Relaxed structures from a DFT study of Sc on Ti's site in SrTiO3 (Pm-3m)

They can include metastable forms and reference structures, such as a clean host or a free molecule. Learned potentials proposed many of the starting structures, and made any amorphous part.

A periodic cell (O36ScSr12Ti11, charge -1), relaxed in HSE06 with forces of up to 0.19 eV/Å left:
60
Lattice="3.9067 7.8133 3.9067 3.9067 3.9067 -7.8133 -3.9067 7.8133 -3.9067" pbc="T T T"
O 0.003 9.879 -9.698
O 2.055 9.803 -7.82
Sr -0.005 11.692 -7.811
O 1.834 13.584 -7.74
O 3.829 5.68 -5.983
O 0.017 9.628 -5.986
O 3.909 13.532 -5.957
Ti 1.981 5.844 -5.874
O 2.091 7.809 -5.921
Ti 1.96 9.764 -5.869
Ti 1.963 13.666 -5.888
O 2.089 15.617 -5.917
O -0.008 5.998 -5.78
O 5.694 7.891 -5.79
Ti -1.942 9.756 -5.85
O 3.902 9.927 -5.793
O 1.812 11.705 -5.781
O 5.731 15.6 -5.811
O -1.825 9.842 -3.997
O 2.035 5.924 -3.911
Sr 0.027 7.794 -3.937
Sr 3.897 7.816 -3.894
O 1.885 9.685 -3.92
O 5.95 9.848 -3.91
Sr 0.024 11.73 -3.923
Sr 3.917 11.715 -3.913
O 5.75 13.607 -3.92
O 2.043 13.718 -3.897
Sr 3.914 15.613 -3.921
O 2.104 3.906 -2.049
O 0.015 5.682 -2.038
Ti 1.968 5.847 -1.96
Ti -1.935 5.869 -1.968
O -1.778 7.721 -2.041
O 3.926 9.611 -2.05
Sc -1.946 9.759 -1.96
Ti 1.944 9.765 -1.95
Ti 5.853 9.762 -1.954
O 2.125 11.717 -2.03
O 0.006 13.545 -2.038
Ti 1.981 13.662 -1.971
O 0.007 2.078 -1.873
O 1.827 7.8 -1.91
O 5.701 11.707 -1.892
O 1.828 15.619 -1.912
O 3.899 5.982 -1.843
O 0.091 9.927 -1.849
Sr -0.009 3.913 -0.018
O 1.862 5.806 -0.011
Sr 0.025 7.789 0.004
Sr 3.919 7.812 0
O 5.783 9.706 -0.025
O 2.075 9.815 -0.004
Sr 0.02 11.735 0.018
Sr 3.914 11.706 -0.008
O 1.873 13.575 -0.011
Sr -0.004 15.592 -0.037
O 2.092 7.825 1.884
Ti 1.964 9.759 1.949
Ti 1.958 5.835 1.952

A periodic cell (O36ScSr12Ti11, net moment 1 μB), relaxed in HSE06 with forces of up to 0.14 eV/Å left:
60
Lattice="3.9067 7.8133 3.9067 3.9067 3.9067 -7.8133 -3.9067 7.8133 -3.9067" pbc="T T T"
O 0 9.859 -9.725
O 2.025 9.826 -7.814
Sr -0.049 11.667 -7.829
O 1.873 13.387 -7.693
O 0.017 9.622 -5.98
O 2.076 15.614 -5.991
O 3.826 5.693 -5.933
Ti 1.972 5.805 -5.859
O 2.088 7.808 -5.91
Ti -1.933 9.75 -5.856
Ti 1.975 9.653 -5.885
O 3.92 13.582 -5.926
O -0.004 6.003 -5.821
Ti 5.863 9.744 -5.848
O 3.905 9.899 -5.821
O 1.833 11.726 -5.832
Ti 5.866 13.669 -5.84
Ti 1.969 13.767 -5.84
O 5.764 15.605 -5.808
O 5.727 7.875 -5.728
O -1.857 9.847 -3.996
O 1.889 9.819 -3.975
Sr 0.004 3.894 -3.881
O 2.004 5.918 -3.917
Sr 0.013 7.79 -3.915
Sr 3.881 7.817 -3.883
O 5.936 9.883 -3.913
Sr -0.022 11.737 -3.894
Sr 3.931 11.709 -3.909
O 5.789 13.609 -3.911
O 2.02 13.679 -3.932
Sr 3.916 15.612 -3.921
O 2.095 3.906 -2.054
O -1.795 7.711 -2.08
O 3.93 9.622 -2.061
O 0.016 5.703 -2.007
Ti -1.932 5.873 -1.958
Ti 1.968 5.853 -1.956
O 1.84 7.825 -1.969
Ti 5.846 9.79 -1.96
O 2.127 11.724 -2.01
O 0.011 13.559 -2.024
O 0.013 2.057 -1.905
O 3.898 6.008 -1.87
Sc -1.945 9.738 -1.948
Ti 1.948 9.789 -1.921
O 0.092 9.922 -1.872
O 5.702 11.708 -1.882
Ti 1.982 13.657 -1.942
O 1.843 15.611 -1.933
Sr 0.028 3.892 -0.033
O 1.894 5.797 -0.012
Sr 0.051 7.792 0
Sr 3.888 7.827 0.026
O 5.798 9.684 -0.044
O 2.058 9.81 -0.015
Sr 0.055 11.76 0
O 1.907 13.574 -0.026
Sr 0.013 15.607 -0.037
O 2.066 7.826 1.882

A periodic cell (O36ScSr12Ti11, charge +1), relaxed in DD-RSH-CAM with forces of up to 0.20 eV/Å left:
60
Lattice="3.9067 7.8133 3.9067 3.9067 3.9067 -7.8133 -3.9067 7.8133 -3.9067" pbc="T T T"
O 1.931 7.765 -9.683
O -0.005 9.76 -9.732
O 2.037 9.784 -7.811
Sr 3.902 11.692 -7.803
Sr 3.899 15.646 -7.768
Sr 0.014 11.614 -7.733
O 1.809 13.623 -7.739
O 2.296 5.799 -7.61
O 3.462 5.807 -6.741
O 0.033 9.716 -5.962
Ti 1.939 9.73 -5.899
Ti 1.933 13.659 -5.868
O 2.011 15.605 -5.882
O 0.012 5.928 -5.804
O 2.006 7.816 -5.814
O 5.66 7.882 -5.822
Ti -1.972 9.749 -5.837
Ti 5.794 9.744 -5.828
O 3.901 9.891 -5.816
O 1.896 11.717 -5.802
O 3.972 13.603 -5.779
O 1.882 3.913 -5.725
Ti 1.8 5.866 -5.673
O 0.006 13.728 -5.709
O -1.788 9.813 -4.01
Sr 0.019 11.723 -3.959
O 2.182 5.909 -3.907
Sr -0.041 7.841 -3.906
O 1.923 9.749 -3.891
O 5.888 9.816 -3.9
Sr 3.867 11.674 -3.934
O 2 13.685 -3.863
Sr 3.853 15.652 -3.947
O 1.954 17.508 -3.922
Sr 3.934 7.889 -3.808
O 0.019 5.836 -2.054
O 0.033 2.006 -1.966
O 2.014 3.932 -2.016
Ti -1.959 5.861 -1.991
O -2 7.738 -2.012
O 3.924 9.693 -1.969
Sc -1.859 9.774 -1.98
Ti 1.972 9.76 -2.022
O 2.066 11.711 -1.988
O -0.002 13.56 -1.99
Ti 1.895 13.629 -1.993
Ti 1.981 5.864 -1.893
O 1.925 7.817 -1.929
O 0.092 9.843 -1.855
Ti 5.866 9.788 -1.91
O 1.901 15.599 -1.914
Sr 0.002 4.012 -0.102
Sr 0.017 15.448 -0.103
O 1.878 5.855 -0.004
Sr 3.94 7.797 -0.006
O 2.01 9.803 0.023
Sr 3.888 11.681 0.027
O 1.903 13.573 0.002
Ti 1.996 9.752 1.808
O 2.042 7.841 1.943

A periodic cell (O36ScSr12Ti11, charge -1), relaxed in DD-RSH-CAM:
60
Lattice="3.9067 7.8133 3.9067 3.9067 3.9067 -7.8133 -3.9067 7.8133 -3.9067" pbc="T T T"
O 0.006 9.853 -9.715
O 2.038 9.791 -7.818
Sr -0.008 11.691 -7.812
O 1.856 13.597 -7.729
O 3.819 5.709 -5.963
O 0.017 9.652 -5.971
Ti 1.974 5.844 -5.874
O 2.062 7.809 -5.912
Ti -1.941 9.758 -5.854
Ti 1.962 9.762 -5.868
O 3.908 13.555 -5.937
Ti 1.962 13.665 -5.883
O 2.066 15.616 -5.907
O -0.016 5.978 -5.794
O 5.723 7.899 -5.802
O 3.902 9.905 -5.809
O 1.836 11.702 -5.792
O 5.753 15.593 -5.82
O -1.846 9.829 -4.007
O 2.013 5.915 -3.91
Sr 0.03 7.794 -3.932
Sr 3.894 7.818 -3.896
O 1.905 9.697 -3.921
O 5.936 9.838 -3.91
Sr 0.027 11.731 -3.924
Sr 3.914 11.714 -3.915
O 5.767 13.617 -3.92
O 2.025 13.708 -3.893
Sr 3.914 15.616 -3.922
O 2.081 3.908 -2.039
O 0.014 5.704 -2.021
Ti 1.965 5.849 -1.96
Ti -1.936 5.862 -1.968
O -1.805 7.71 -2.028
O 3.934 9.633 -2.036
Sc -1.946 9.757 -1.961
Ti 1.949 9.765 -1.952
Ti 5.856 9.762 -1.952
O 2.103 11.716 -2.018
O 0.003 13.57 -2.021
Ti 1.976 13.662 -1.972
O 0.007 2.054 -1.892
O 3.899 5.958 -1.859
O 1.857 7.8 -1.919
O 0.1 9.902 -1.868
O 5.722 11.708 -1.905
O 1.852 15.62 -1.922
Sr -0.01 3.914 -0.02
O 1.88 5.819 -0.012
Sr 0.029 7.789 0.005
Sr 3.918 7.809 -0.001
O 5.8 9.715 -0.029
O 2.06 9.805 -0.005
Sr 0.024 11.735 0.017
Sr 3.917 11.707 -0.006
O 1.89 13.585 -0.012
Sr -0.005 15.593 -0.032
O 2.071 7.828 1.895
Ti 1.964 9.757 1.947
Ti 1.957 5.839 1.951

A periodic cell (O36ScSr12Ti11, net moment 1 μB), relaxed in DD-RSH-CAM with forces of up to 0.19 eV/Å left:
60
Lattice="3.9067 7.8133 3.9067 3.9067 3.9067 -7.8133 -3.9067 7.8133 -3.9067" pbc="T T T"
Sc 1.959 13.643 -9.751
O 0.003 9.839 -9.739
O 2.01 9.838 -7.804
Sr -0.05 11.673 -7.833
O 1.888 13.418 -7.678
O 0.019 9.635 -5.964
O 2.06 15.621 -5.966
O 3.811 5.716 -5.917
Ti 1.967 5.806 -5.861
O 2.065 7.804 -5.912
Ti 1.971 9.634 -5.879
Ti -1.93 9.749 -5.858
O 3.916 13.604 -5.909
Ti 1.967 13.786 -5.851
O -0.01 5.978 -5.837
O 5.753 7.891 -5.758
Ti 5.857 9.755 -5.845
O 3.901 9.873 -5.832
O 1.854 11.718 -5.807
Ti 5.862 13.669 -5.844
O 5.786 15.602 -5.81
O -1.878 9.829 -4.007
O 1.91 9.803 -3.98
Sr 0.001 3.895 -3.881
O 1.983 5.906 -3.919
Sr 0.007 7.777 -3.907
Sr 3.884 7.819 -3.884
O 5.922 9.873 -3.911
Sr -0.039 11.735 -3.877
Sr 3.936 11.709 -3.904
O 5.806 13.613 -3.914
O 2.004 13.666 -3.935
Sr 3.916 15.612 -3.918
O -1.816 7.7 -2.073
O 2.077 3.907 -2.046
O 0.019 5.723 -1.993
Ti -1.933 5.871 -1.954
Ti 1.975 5.852 -1.958
O 1.864 7.819 -1.965
O 3.938 9.645 -2.048
Ti 5.848 9.791 -1.955
O 2.098 11.721 -2.002
O 0.009 13.584 -2.007
Ti 1.982 13.655 -1.954
O 0.013 2.037 -1.923
O 3.903 5.99 -1.89
Ti 1.953 9.786 -1.93
O 0.105 9.893 -1.895
O 5.726 11.71 -1.896
O 1.865 15.611 -1.947
Sr 0.034 3.893 -0.042
O 1.911 5.814 -0.015
Sr 0.059 7.795 -0.006
Sr 3.886 7.827 0.031
O 5.814 9.7 -0.049
O 2.043 9.803 -0.021
Sr 0.056 11.76 -0.004
O 1.92 13.582 -0.027
Sr 0.017 15.605 -0.04
O 2.044 7.834 1.886

A periodic cell (O36ScSr12Ti11, charge +1), relaxed in r2SCAN with forces of up to 0.16 eV/Å left:
60
Lattice="3.9067 7.8133 3.9067 3.9067 3.9067 -7.8133 -3.9067 7.8133 -3.9067" pbc="T T T"
O 1.876 11.657 -9.838
O 1.934 7.772 -9.665
O 0.001 9.744 -9.729
O 2.059 9.803 -7.82
Sr 0.014 11.615 -7.753
Sr 3.9 11.715 -7.807
O 1.777 13.615 -7.753
Sr 3.894 15.626 -7.782
O 2.31 5.795 -7.644
O 3.522 5.807 -6.759
O 0.031 9.697 -5.984
Ti 1.942 9.741 -5.896
Ti 1.931 13.659 -5.864
O 2.017 15.607 -5.891
O 0.018 5.932 -5.807
O 2.036 7.809 -5.83
O 5.613 7.87 -5.824
Ti -1.961 9.748 -5.845
Ti 5.796 9.749 -5.832
O 3.891 9.919 -5.794
O 1.88 11.718 -5.798
O 3.969 13.597 -5.755
O 1.906 3.915 -5.735
Ti 1.831 5.864 -5.679
O 0.006 13.739 -5.679
O -1.758 9.824 -4.001
O 2.233 5.907 -3.9
Sr -0.038 7.845 -3.901
O 1.897 9.746 -3.897
O 5.887 9.81 -3.893
Sr 0.014 11.721 -3.941
Sr 3.877 11.685 -3.913
O 2.009 13.694 -3.872
Sr 3.866 15.641 -3.936
O 1.946 17.5 -3.917
Sr 3.925 7.891 -3.814
O 0.025 5.844 -2.087
O 0.035 2.011 -1.96
O 2.016 3.928 -2.02
Ti -1.955 5.853 -1.991
O 3.916 9.696 -1.966
Sc -1.919 9.775 -1.988
Ti 1.954 9.763 -2.01
O 2.074 11.708 -1.99
O -0.016 13.539 -1.996
Ti 1.897 13.632 -1.992
Ti 1.983 5.867 -1.899
O 1.909 7.822 -1.929
Ti 5.867 9.77 -1.917
O 1.896 15.593 -1.903
O 0.05 9.847 -1.836
Sr 0.012 4.036 -0.099
Sr 0.024 15.425 -0.095
O 1.859 5.864 0.004
Sr 3.926 7.805 0.001
O 2.002 9.805 0.021
Sr 3.891 11.678 0.014
O 1.904 13.556 -0.007
Ti 1.997 9.751 1.84
O 2.057 7.829 1.954
